Simulation summary

Task: estimate the DFT-PBEsol result for Y2CuAl (Fm-3m) (remark: without LO-TO splitting).
Answer: highest Γ-point phonon frequency 251 cm⁻¹

Q: What does DFT-PBEsol give for Sn2SSe (C2/m)?
A: The calculated electronic band gap is 0.00 eV.

Task: estimate the DFT-PBEsol result for scandium hafnium sulfide (Sc2HfS4) (Cmmm).
Answer: bulk modulus K 81 GPa

Task: estimate the DFT-HSE06 result for Ba6MgZnO8 (R32).
Answer: V/N 18.7 A^3/atom

Task: estimate the MS-PBEl result for strontium zinc silicide (SrZnSi) (P63/mmc).
Answer: E_f -0.38 eV atom⁻¹

Q: What does WC give for CsPb2F5 (I4/mmm) (+0.8% uniaxial strain along [100])?
A: The V/N is 19.1 A^3/atom.

Q: What does DFT-PBEsol give for lanthanum cobalt nickel arsenide (LaCoNiAs2) (I-4m2) (ε_[001] = -2%, uniaxial)?
A: The density of states within about 0.2 eV of the Fermi energy is 0.861 states/eV per atom, the spin polarisation of the electronic states near the Fermi level is -40.15 %, the highest spin moment of any atom is 0.445 μB, the total energy per atom referenced to zero strain is 1.363 meV atom⁻¹ and the uniaxial stress σ (positive in tension) is -1.660 GPa.

Q: What does DFT-PBEsol give for double perovskite strontium aluminum tantalate (Fm-3m) (ε_[001] = -1.2%, uniaxial)?
A: The total energy per atom referenced to zero strain is 1.545 meV atom⁻¹ and the uniaxial stress σ (positive in tension) is -3.368 GPa.

Q: What does DFT-PBEsol give for Cs2ThAu2Se4 (C2/m) (remark: doubtful)?
A: The orientationally averaged effective hole mass (harmonic average) is 1.154 m_0.

Q: What does DFT-PBEsol give for LaRu2Si2N (I4/mmm) (ε_[110] = -3%, uniaxial)?
A: The density of states within about 0.2 eV of the Fermi energy is 0.348 states/eV per atom, the total energy per atom referenced to zero strain is 8.922 meV atom⁻¹ and the uniaxial stress σ (positive in tension) is -6.341 GPa.

Task: estimate the r²SCAN+D3(BJ) result for hexagonal WSi2 (P6222) (+2% biaxial strain in the (10-10) plane, other dimensions held).
Answer: total energy per atom referenced to zero strain 19.50 meV atom⁻¹ and average in-plane normal stress (+ tensile, − compressive) 11.30 GPa

Q: What does DFT-PBEsol give for LiAgCaPbBr6 (R3)?
A: The stiffness matrix element C44 is 8.81 GPa, the highest Γ-point phonon frequency of the simulation cell is 217.4 cm⁻¹, the enthalpy of mixing ΔH_mix from the R3 end members Li2CaPbBr6 and Ag2CaPbBr6 is 2.798 meV atom⁻¹, the ν_H is 0.373, the speed of sound (longitudinal, polycrystalline) is 2.752 km s⁻¹ and the transverse wave speed c_T in a polycrystalline solid is 1.238 km s⁻¹.

Task: estimate the SevenNet-0 (machine-learned potential) result for Tl2BiOF5 (I4mm) (constrained to the Cs2BiOF5 lattice) (remark: without LO-TO splitting).
Answer: highest Γ-point phonon frequency 608 cm⁻¹

Task: estimate the rVV10 result for W3S5Se (P3m1).
Answer: electron band mass 0.47 m_0

Task: estimate the PET-MAD-S 1.6 (machine-learned potential) result for ZnAl3 (C2/m).
Answer: V/N 15.7 A^3/atom

Q: What does DFT-PBEsol give for sodium rhodium telluride (NaRhTe2) (R-3m)?
A: The Hill-averaged shear modulus G_H is 21.58 GPa, the VRH-averaged elastic modulus E is 55.80 GPa, the stiffness matrix element C11 is 105.9 GPa, the stiffness matrix element C12 is 36.70 GPa and the stiffness matrix element C13 is 27.46 GPa.

Q: What does SevenNet-l3i5 (machine-learned potential) give for the La-Zn-Al compound La3Zn2Al (P4/mmm)?
A: The E_f is -0.34 eV atom⁻¹.

Q: What does DFT-r2SCAN give for CdZn2SeTe2 (P2) (remark: without LO-TO splitting)?
A: The highest Γ-point phonon frequency is 196 cm⁻¹.

Q: What does SevenNet-l3i5 (machine-learned potential) give for ZnHgTe2 (P3m1) (-3% biaxial strain in the (11-20) plane)?
A: The lowest zone-center optical phonon frequency (negative if imaginary) is 15.10 cm⁻¹.

Task: estimate the DFT-PBEsol result for yttrium selenide fluoride (P63mc).
Answer: lowest zone-center optical phonon frequency (negative if imaginary) 44.02 cm⁻¹, orientationally averaged electronic relative permittivity ε_r,∞ 5.273, static refractive index n(0) averaged over directions 2.296 and n_e − n_o 0.078

Q: What does MACE-MPA-0 (machine-learned potential) give for yttrium scandium indium nitride (YSc2InN4) (P4/mmm) (+1% biaxial strain parallel to (001))?
A: The lowest zone-center optical phonon frequency (negative if imaginary) is -48.30 cm⁻¹.

Q: What does MACE-MPA-0 (machine-learned potential) give for calcium zirconium hafnium oxide (CaZrHf2O7) (C2)?
A: The E_f is -3.52 eV atom⁻¹.

Task: estimate the DFT-PBEsol result for Sc5InN6 (Pmmm).
Answer: transverse wave speed c_T in a polycrystalline solid 5.332 km s⁻¹ and Debye characteristic temperature from elastic data 780.2 K

Q: What does DFT-r2SCAN give for Ruddlesden-Popper Ba2ZrO4?
A: The low-frequency dielectric constant is 35.5.

Task: estimate the DFT-r2SCAN result for SrAl2O4 (C2).
Answer: V/N 13.8 A^3/atom
In experiments on SrAl2O4 (P21), the volume is 13.71 Å³/atom (diffraction).

Task: estimate the DFT-HSE06 result for BaTiAs2 (P63/mmc) (+2.4% biaxial strain in the (0001) plane).
Answer: density of states within about 0.2 eV of the Fermi energy 0.163 states/eV per atom and average in-plane normal stress (+ tensile, − compressive) 2.357 GPa

Task: estimate the DFT-r2SCAN result for the Pd-Al-Cd compound Pd9Al2Cd (P-3m1).
Answer: E_f -0.49 eV atom⁻¹

Task: estimate the MACE-MPA-0 (machine-learned potential) result for Ti2W2C3 (C2/m).
Answer: bulk modulus K 255 GPa

Task: estimate the DFT-HSE06 result for SnGe2C (R3m) (remark: doubtful: it includes the strain energy of another functional's geometry).
Answer: E_f 0.51 eV atom⁻¹

Task: estimate the DFT-HSE06 result for the Mg-Y-Zn-Au compound Mg2Y2ZnAu3 (I4mm) (remark: without LO-TO splitting).
Answer: highest Γ-point phonon frequency 226 cm⁻¹

Q: What does DFT-PBEsol give for Ba2MnTeO6 (Fm-3m) (under biaxial strain of +1.5% in the (001) plane, other dimensions fixed) (remark: not the ground state; without LO-TO splitting)?
A: The highest Γ-point phonon frequency is 512 cm⁻¹.

Task: estimate the DFT-r2SCAN result for LaAu4In2 (I4/mmm).
Answer: E_f -0.57 eV atom⁻¹